{"compound": "Ta₂VSi₂", "space_group": "P4/mbm", "method": "r2SCAN-L", "volume [Å³/atom]": 14.9}
{"compound": "InSr₈N₄", "space_group": "R-3m", "method": "PET-OMat-S (machine-learned potential)", "volume [Å³/atom]": 32.1}
{"compound": "Al₃Ru₂", "space_group": "I4/mmm", "system": "uniaxial strain ε = +0.75% along [100]", "method": "PBEsol", "volume [Å³/atom]": 13.5}
{"compound": "GaSc₂F₉", "space_group": "P-3m1", "method": "PET-MAD-S 1.6+D3(BJ) (machine-learned potential)", "volume [Å³/atom]": 15.3}
{"compound": "AsSe", "space_group": "P21/c", "system": "+2% uniaxial strain along [010]", "experiment": "unstrained AsSe (P21/c): volume = 26.63 Å³/atom (diffraction)", "method": "MACE-MPA-0+D3(BJ) (machine-learned potential)", "volume [Å³/atom]": 27.3}
{"compound": "PdAu6", "space_group": "R-3m", "method": "EAM (force field)", "volume [Å³/atom]": 16.9}
{"compound": "MoNbTe₄", "space_group": "P-3m1", "method": "LDA", "volume [Å³/atom]": 24.7}
{"compound": "GaFeI₆", "space_group": "Cm", "method": "MACE-MPA-0+D3(BJ) (machine-learned potential)", "volume [Å³/atom]": 40.2}